Computed values

r2SCAN+rVV10 predicts that ordered Ba0.5Ca0.5As (#187) (at 300 K) has a phonon thermal conductivity (κph) of 4.4 W m-1 K-1, a phonon thermal conductivity of the isotopically pure crystal of 4.4 W m-1 K-1, a phonon thermal conductivity κph in grains of size 100 nm of 3.0 W m-1 K-1, a lattice thermal diffusivity αL of 3.5 mm²/s, an isochoric volumetric heat capacity of 1.28 MJ/(m³ K) and a heat-capacity-weighted anharmonic linewidth (% of frequency) of 2.0.
r2SCAN+SOC gives p-type conduction in vacancy-ordered double perovskite Cs2TiCl6 a peak relaxation-time-normalized power factor at 300 K of 26 ×10¹⁰ W/(m K² s), a peak relaxation-time-normalized power factor at 600 K of 38 ×10¹⁰ W/(m K² s) and a peak relaxation-time-normalized power factor at 900 K of 42 ×10¹⁰ W/(m K² s).
DFT (r2SCAN) predicts that Zr3Si (zirconium silicide) (#86) (at 300 K) (remark: metallic, and in good metals electrons carry most of the heat; the lattice part leaves out scattering by electrons, so may be too high) has a lattice contribution to the thermal conductivity parallel to a of 5.2 W m-1 K-1, a κph ∥ b of 5.2 W m-1 K-1 and a c-axis lattice thermal conductivity of 6.4 W m-1 K-1.
DFT (r2SCAN) predicts that L12 Ni3Ge (#221) (at 600 K) (remark: metallic, and in good metals electrons carry most of the heat; by r2SCAN, their part is 19 W/(m K) at 300 K; the lattice part leaves out scattering by electrons, so may be too high) has a phonon thermal conductivity (κph) of 5.7 W m-1 K-1, a phonon thermal conductivity of the isotopically pure crystal of 5.8 W m-1 K-1, a phonon thermal conductivity κph in grains of size 100 nm of 5.0 W m-1 K-1, a lattice thermal diffusivity αL of 1.5 mm²/s, an isochoric volumetric heat capacity of 3.68 MJ/(m³ K) and a heat-capacity-weighted anharmonic linewidth (% of frequency) of 3.4.
DFT (r2SCAN) predicts that Sr3TeO6 (#14) (at 600 K) has a grain-interior phonon thermal conductivity parallel to a at 100 nm grain size of 1.1 W m-1 K-1, a κL along b in a single 100 nm grain of 1.1 W m-1 K-1 and a κL along c in a single 100 nm grain of 1.2 W m-1 K-1.
DFT (r2SCAN) predicts that Pb4ZrTi3O12 (I4mm) has a √⟨u_c²⟩ of O at 298 K of 0.097 Å and an rms thermal displacement of O atoms normal to the c axis at 298 K of 0.093 Å.
r2SCAN+U predicts that Ca2CoPtO6 (calcium cobalt platinum oxide) (#2) (remark: has imaginary modes; may be too low, without LO-TO splitting) has a frequency of the highest phonon mode of 703 cm-1.
DFT (r2SCAN) gives monoclinic CuNb2O6 a √⟨u²⟩ per Cartesian component for Cu at 298 K of 0.082 Å, a √⟨u²⟩ per Cartesian component for Nb at 298 K of 0.064 Å and a √⟨u²⟩ per Cartesian component for O at 298 K of 0.081 Å.
DFT (r2SCAN) predicts that alpha-Na2S2 (remark: without LO-TO splitting) has a maximum zone-center phonon frequency (no LO-TO splitting) of 479 cm-1. As measured, Na2S2 (P63/mmc) has a highest zone-centre phonon of 450 cm⁻¹ (powder, Raman).
DFT (r2SCAN) gives BaPtS3 (barium platinum sulfide) (#194) (remark: has imaginary modes) a frequency of the most unstable phonon mode of -48 cm-1 and a frequency of the highest phonon mode of 366 cm-1.
r2SCAN+SOC predicts that electrons as charge carriers in SrTiGe2O7 (#5) (remark: The electrons are so heavy that they may hop rather than move in bands, which the calculation assumes) has a Seebeck coefficient S at T = 600 K and doping concentration 1e+18 cm⁻³ of -801 uV/K, a Seebeck coefficient S at T = 600 K and doping concentration 1e+19 cm⁻³ of -603 uV/K, a Seebeck coefficient S at T = 600 K and doping concentration 1e+20 cm⁻³ of -404 uV/K and a Seebeck coefficient S at T = 600 K and doping concentration 1e+21 cm⁻³ of -202 uV/K.
DFT (r2SCAN) predicts that Sn 3d core electrons in η-AuSn4 (#68) (reference: white tin, in space group 141) has a BE relative to EF of 485.12 eV, a core-level ΔEb of 0.22 eV, an initial-state contribution to the binding energy shift of 0.16 eV and a relaxation contribution to the binding energy shift of 0.06 eV.